First-principles data

GFN1-xTB (tight binding) predicts that Al₄As₃P (P3m1, no. 156) has a volume per atom of 21.5 A^3/atom.
PBEsol predicts that Hf₃W₅N₈ (Pmm2, no. 25) (with the lattice vectors of Hf₃Nb₅N₈) has an average DOS within approximately ±0.4 eV of the Fermi level of 0.293 states/eV per atom.
PBEsol predicts that HfTiO₄ (hafnium titanate) (C2/m, no. 12) (under biaxial strain of +1.6% in the (001) plane) has a mean biaxial stress (tension positive) of 4.612 GPa.
optB88-vdW predicts that wurtzite aluminum antimonide (P6₃mc, no. 186) has a harmonic mean of the directional hole effective masses of 0.204 m_0. In experiments on AlSb (F-43m), the hole mass is 0.4 m_e (mean value).
PBEsol gives ThCu2Ge2 (P4/nmm) an average DOS within approximately ±0.2 eV of the Fermi level of 0.300 states/eV per atom, a polycrystalline shear modulus in the Voigt-Reuss-Hill approximation of 54.09 GPa, an E_VRH of 142.3 GPa, a C11 of 188.2 GPa, a C12 of 81.88 GPa and a C13 of 113.0 GPa.
LDA predicts that SnSi₇C₈ (P3m1, no. 156) has a harmonic mean of the directional hole effective masses of 0.600 m_0.
r²SCAN predicts that Co₃Ag₃Sb₂ (P4mm, no. 99) has a net spin moment of 0.59 μB/atom.
Tersoff (force field) gives Ge2Si (C2/m) (at 4 GPa) a minimum optical phonon frequency ω_min at the Γ point (imaginary modes negative) of 142.6 cm⁻¹.
rSCAN gives a sheet of Pt3TeS2Se3 (+1% biaxial strain in its plane) an electron affinity χ of 4.46 eV.
PBEsol predicts that Li₃V₃NbO₈ (C2/m, no. 12) (under biaxial strain of -1.5% in the (001) plane) has a volume per atom of 9.3 A^3/atom.
PBE gives Sn₃TeSe₃S₂ (R3, no. 146) a calculated direct gap E_g,dir of 0.632 eV.
r²SCAN+rVV10 gives Sn₃C (P3m1, no. 156) an average DOS within approximately ±0.2 eV of the Fermi level of 0.434 states/eV per atom and an average v_F of 6.611 10⁵ m/s.
PBE+D3(BJ) gives SO₆I₂ (C2/c, no. 15) (+1.5% shear, axes [010] and [100]) a mean nearest-neighbour distance of 1.720 Å, a min. I–1NN distance of 1.995 Å and a maximum first-shell I–neighbour separation r_max of 2.018 Å.
PBEsol+D3 predicts that SnGe2SiO8 (C2/m) (+0.5% biaxial strain in the (001) plane) has an electron effective mass of 0.25 m_0.
MACE-MPA-0 (machine-learned potential) predicts that Fe14CoNi (Cmmm) (-1.5% biaxial strain in the (001) plane) has a volume per atom of 11.6 A^3/atom.
SevenNet-l3i5 (machine-learned potential) predicts that CeLaTa2S2 (P4mm) (remark: without LO-TO splitting) has a highest Γ-point phonon frequency of 225 cm⁻¹.
r²SCAN predicts that fcc Ir (Fm-3m) (at 8 GPa) has a lattice parameter a of 3.827 Å, a crystal density of 22.78 g cm⁻³, a mean nearest-neighbour distance of 2.706 Å, a min. Ir–1NN distance of 2.706 Å, a maximum first-shell Ir–neighbour separation r_max of 2.706 Å and a (V − V_0)/V_0 of -1.989 %. Measurements on Ir (Fm-3m) at ambient pressure find a = 3.84 Å. Measurements on Ir (fcc, Fm-3m) at ambient pressure find a density of 22.42 g/cm³ (293 K).
PBEsol predicts that CaRuO3 (Cmcm) has a calculated E_g of 0.00 eV. Experiment gives CaRuO3 (Pnma) a band gap of 0 eV (a metal, no gap).
mBJ gives Ge₂SnTiO₆ (P4/mmm, no. 123) (remark: doubtful) an electron effective mass of 0.49 m_0.
PBEsol predicts that WO (tungsten monoxide) (Pm3̄m, no. 221) has a B_0 of 330 GPa.
rVV10 predicts that Sn₂BiTaO₆ (Pmm2, no. 25) has a harmonic mean of the directional hole effective masses of 1.449 m_0.
MACE-MPA-0 (machine-learned potential) predicts that InAl₃P₂Sb₂ (Pm, no. 6) has a minimum optical phonon frequency ω_min at the Γ point (imaginary modes negative) of 48.54 cm⁻¹.
WC gives Co₃Pd (P6̄m2, no. 187) a net spin moment of 1.38 μB/atom.
SCAN predicts that CoCu (P4/nmm, no. 129) has a net spin moment of 0.89 μB/atom.
EAM (force field) predicts that purple gold (Al₂Au) (remark: without LO-TO splitting) has a highest Γ-point phonon frequency of 191 cm⁻¹.
PBE predicts that Hg5Zn3S7Se (P3m1) (-1.5% biaxial strain in the (11-20) plane) has a lattice parameter a of 4.069 Å, a c lattice constant of 26.86 Å, a crystal density of 6.376 g cm⁻³, a mean nearest-neighbour distance of 2.470 Å, a min. S–1NN distance of 2.337 Å and a maximum first-shell S–neighbour separation r_max of 2.567 Å.
LDA gives ScY₂Al₂N₅ (C2/m, no. 12) a calculated E_g of 0.65 eV.
PET-OMat-S (machine-learned potential) predicts that Y₂Pd₈GaAl (Cmmm, no. 65) has a polycrystalline shear modulus in the Voigt-Reuss-Hill approximation of 44.82 GPa and an E_VRH of 120.3 GPa.
r²SCAN predicts that Ga₂AlPSb₂ (P3m1, no. 156) (under biaxial strain of +1.5% in the (0001) plane) has a strain perpendicular to the (0001) plane of -0.687 %.
PET-OMat-S (machine-learned potential) predicts that NaGe₂ (P3̄m1, no. 164) has a C44 of 7.02 GPa, a Poisson's ratio from the Hill-averaged bulk and shear moduli of 0.316, a longitudinal wave speed c_L in a polycrystal of 3.454 km/s, a S-wave velocity of the polycrystalline material of 1.791 km/s and a Θ_D (elastic) of 205.1 K.
vdW-DF2 gives orthorhombic perovskite sodium antimonate (relaxed from Pnma) a calculated direct gap E_g,dir of 1.454 eV. Experimentally, NaSbO3 (ilmenite, R-3) has a band gap of 3.6 eV.
PBE predicts that CsPbI₃ (caesium lead iodide) (Pm3̄m, no. 221) has a ΔE_f of -1.19 eV atom⁻¹. In the lab, CsPbI3 (Pnma) shows a formation enthalpy of -538.9 kJ/mol (solution calorimetry in DMSO).